First-principles data

[DFT (r2SCAN)] lead fluoride (space group P4/nmm): cell volume per atom = 15.6 Å³/atom; vs measured: PbF2 (Fm-3m): volume = 17.46 Å³/atom (diffraction)
[DFT (LDA)] ZrW4Se10 (space group P-3m1) (remark: doubtful: it includes the strain energy of another functional's geometry): E_f = -0.44 eV atom⁻¹
[DFT (r2SCAN)] Pd₇Ta (space group Fm3̄m): density of states N(E) averaged over approximately EF ± 0.2 eV = 0.738 states/eV per atom
[SevenNet-0 (machine-learned potential)] Mn2CoPd9 (space group I4/mmm), I4/mmm order with 67% unlike pairs: cell volume per atom = 15.0 Å³/atom
[DFT (PBEsol)] HgAg₂SiSeTe₃ (space group Cm), Cm chemical order, 50% hetero-pairs: cell volume per atom = 29.3 Å³/atom
[DFT (PBEsol)] Zr4BN3 (space group Pm-3m), at 2 GPa: density of states N(E) averaged over approximately EF ± 0.2 eV = 0.311 states/eV per atom
[SCAN] Sn₃S (space group Pmm2), ε_biax = +3% in the (001) plane, all other strains zero (remark: doubtful: the k-mesh, or the interpolation on it, may be too coarse): density of states N(E) averaged over approximately EF ± 0.2 eV = 0.369 states/eV per atom, average Fermi velocity = 8.224 10⁵ m/s
[AM05] Ni₆CoSb (space group P4/mmm), +1% isotropic strain within the (110) plane: density of states N(E) averaged over approximately EF ± 0.2 eV = 1.319 states/eV per atom, electron spin polarization in an energy window around EF = -72.02 %, largest local spin magnetic moment μ_spin = 1.869 μB
[DFT (r2SCAN)] MnAl₂Mg₂S₆ (space group C2/m): calculated electronic band gap = 1.52 eV
[SCAN] SnCu₂Zr (space group P6₃/mmc): density of states N(E) averaged over approximately EF ± 0.2 eV = 0.199 states/eV per atom
[SevenNet-0 (machine-learned potential)] CaYSeS (space group P4mm): B0 = 66 GPa
[vdW-DF-cx] Sn₅CdO₆, nanosheet (remark: doubtful): ionization energy = 4.94 eV